Simulation summary

Hg3AsS4Cl [P63mc] by PBE => mean atomic volume 27.5 Å3/atom
BaSm2CuO5 [Pnma] by r2SCAN+rVV10 => mean atomic volume 14.2 Å3/atom; vs experiment: volume 14.42 Å³/atom (diffraction)
Fe3C-type Pd3Si by r2SCAN => mean atomic volume 14.5 Å3/atom
SbSBr [Pnma] by vdW-DF3-opt2 => mean atomic volume 26.4 Å3/atom; vs experiment: volume 26.18 Å³/atom (diffraction)
PtSe2 [P-3m1] by LDA => mean atomic volume 19.3 Å3/atom; vs experiment: volume 20.18 Å³/atom (diffraction)
CsYZnSe3 [Cmcm] by vdW-DF-cx => mean atomic volume 29.2 Å3/atom; vs experiment: volume 29.82 Å³/atom (153 K, diffraction)
TaCl3 [C2/m] by PBEsol => mean atomic volume 24.4 Å3/atom; vs experiment: TaCl3 (Fd-3m): volume 41.17 Å³/atom (diffraction)
monazite-type SrCrO4 by revPBE => mean atomic volume 15.7 Å3/atom; vs experiment: volume 14.26 Å³/atom (diffraction)
monticellite (CaMgSiO4) [Pnma] by r2SCAN0 => mean atomic volume 12.0 Å3/atom; vs experiment: volume 12.24 Å³/atom (diffraction)
Pb4Ga4GeS12 [P-421c] by r2SCAN => mean atomic volume 24.1 Å3/atom; vs experiment: volume 23.43 Å³/atom (293 K, diffraction)
EuGa2Se4 [Fddd] by r2SCAN0 => mean atomic volume 26.6 Å3/atom; vs experiment: volume 26.18 Å³/atom (diffraction)
InGaO3 II by r2SCAN => mean atomic volume 11.5 Å3/atom; vs experiment: volume 11.42 Å³/atom (diffraction)
euclase (BeAlSiO4(OH)) by SCAN => mean atomic volume 8.6 Å3/atom; vs experiment: volume 8.67 Å³/atom (diffraction)
L12 PtCu3 by r2SCAN+D4 => mean atomic volume 12.4 Å3/atom
OsTe2 [Pa-3] by PBE => mean atomic volume 22.6 Å3/atom; vs experiment: volume 21.81 Å³/atom (diffraction)
tetragonal CsO2 by vdW-DF2 => mean atomic volume 24.9 Å3/atom; vs experiment: volume 24.55 Å³/atom (diffraction)
C15 ZrCo2 [Fd-3m] by HSEsol => mean atomic volume 14.6 Å3/atom; vs experiment: volume 13.89 Å³/atom (diffraction)
α-MnSO4 by rVV10 => mean atomic volume 12.2 Å3/atom; vs experiment: volume 12.09 Å³/atom (diffraction)
orthorhombic GeS [Pnma] by HSE06 => mean atomic volume 21.9 Å3/atom; vs experiment: volume 20.54 Å³/atom (diffraction)
Ce15B8N25 [R-3c] by PBE0 => mean atomic volume 12.8 Å3/atom; vs experiment: volume 13.38 Å³/atom (diffraction)
sperrylite (PtAs2) by vdW-DF2 => mean atomic volume 20.8 Å3/atom; vs experiment: volume 17.70 Å³/atom (diffraction)
cerussite (PbCO3) by HSE06 => mean atomic volume 13.8 Å3/atom; vs experiment: volume 13.50 Å³/atom (diffraction)
normal spinel MgAl2O4 by PBE0 => mean atomic volume 9.4 Å3/atom; vs experiment: volume 9.42 Å³/atom (diffraction)
Ba2NiWO6 [Fm-3m] by r2SCAN+rVV10 => mean atomic volume 13.0 Å3/atom; vs experiment: volume 13.12 Å³/atom (diffraction)
KEuPSe4 [P21/m] by rVV10 => mean atomic volume 29.2 Å3/atom; vs experiment: volume 29.30 Å³/atom (173 K, diffraction)
Mg2Si [Fm-3m] by LAK => mean atomic volume 21.0 Å3/atom; vs experiment: volume 21.22 Å³/atom (diffraction)
Cr5Si3 [I4/mcm] by r2SCAN+D3 => mean atomic volume 12.0 Å3/atom; vs experiment: volume 12.18 Å³/atom (diffraction)
CsCu2I3 [Cmcm] by revPBE+D3 => mean atomic volume 33.4 Å3/atom; vs experiment: volume 34.94 Å³/atom (diffraction)
BaGa2Si2O8 [C2/c] by r2SCANh => mean atomic volume 14.7 Å3/atom; vs experiment: volume 14.71 Å³/atom (diffraction)
Pb2NbO2(SeO3)2Cl [P21] by revPBE+D3 (remark: D3 may have made this false) => mean atomic volume 17.1 Å3/atom; vs experiment: volume 16.40 Å³/atom (293 K, diffraction)
D03 Fe3Al by vdW-DF2 => mean atomic volume 12.4 Å3/atom
B1 RbH by r2SCAN => mean atomic volume 27.1 Å3/atom; vs experiment: volume 27.50 Å³/atom (diffraction)